First-principles data

Compound; Space group; System; observed; Method; Remark; Computed lowest direct bandgap [eV]
CdZn2Te3; C2221; -; -; HSE06@PBE; -; 1.749
NaCl-type SrTe; -; -; smallest direct gap = 3.6 eV (optical spectroscopy); GW (G0W0 from LDA); -; 3.707
InLuO3; R32; -; -; PBEsol; -; 2.215
KLaTi2O6; P4/mmm; +1.2% biaxial strain in the (001) plane; -; PBEsol; -; 1.982
Cd4SeTe3; I-42m; lattice parameters set to Hg4SeTe3 values; -; PBEsol; -; 0.514
Hf2GeSiO8; I-4m2; -; -; r2SCAN; -; 5.357
BiSb3Se3Te3; R3m; -; -; B3LYP; -; 0.945
Na3BiO4; Cmmm; under biaxial strain of -2.4% in the (001) plane; unstrained Na3BiO4 (monoclinic, P2/c): band gap = 2.61 eV (powder); HSE06@PBE; -; 2.537
Ba2InNbO6; P4/mmm; -; -; HSE06@PBE; -; 3.413
Na2O; Pn-3m; -; -; HSE06@PBE; -; 2.042
Ga2AlN3; Immm; uniaxial [100] strain of -3%; Ga2AlN3 (alloy, P63mc): band gap = 4.09 eV (film, photoluminescence peak); WC; -; 1.509
Hg6S5Te; P3m1; -; -; PBE0; doubtful: the run may have ended in a false, metastable or unconverged electronic or spin state; 0.756
8H-SiC; P63mc; under biaxial strain of +1.6% in the (0001) plane; unstrained SiC (3C, F-43m): smallest direct gap = 5.8 eV (X5v-X1c critical point transition, assigned with band calculation, reflectivity); GFN1-xTB (tight binding); -; 2.840
NaLiCl2; P4/mmm; -; -; GW (G0W0 from PBE); -; 8.241
Sn3HfO8; R-3; -; -; PW91; -; 1.810
CaCl2; P42/mnm; -; CaCl2 (Pnnm): band gap = 10.5 eV (single crystal, XPS and quantum yield); B3LYP; -; 7.205
NaSnP; P63mc; under biaxial strain of +3% in the (10-10) plane; -; AM05; -; 1.039
YAlO3; R-3c; -; -; AM05; -; 5.084
GeSnO2; P4/nmm; -; -; HSE06; -; 1.534
MgZnTe2; R3m; -; -; BLYP; -; 1.068
AlTaO4; P-4m2; external pressure of 4 GPa; -; GW (G0W0 from PBE); -; 4.663
SrPbBr4; P4/nmm; external pressure of 4 GPa; -; HSE06; -; 3.409
half-Heusler ScNiSb; -; -; -; r2SCAN; -; 1.339
Na2LiS3; Amm2; -; -; PW91; -; 1.610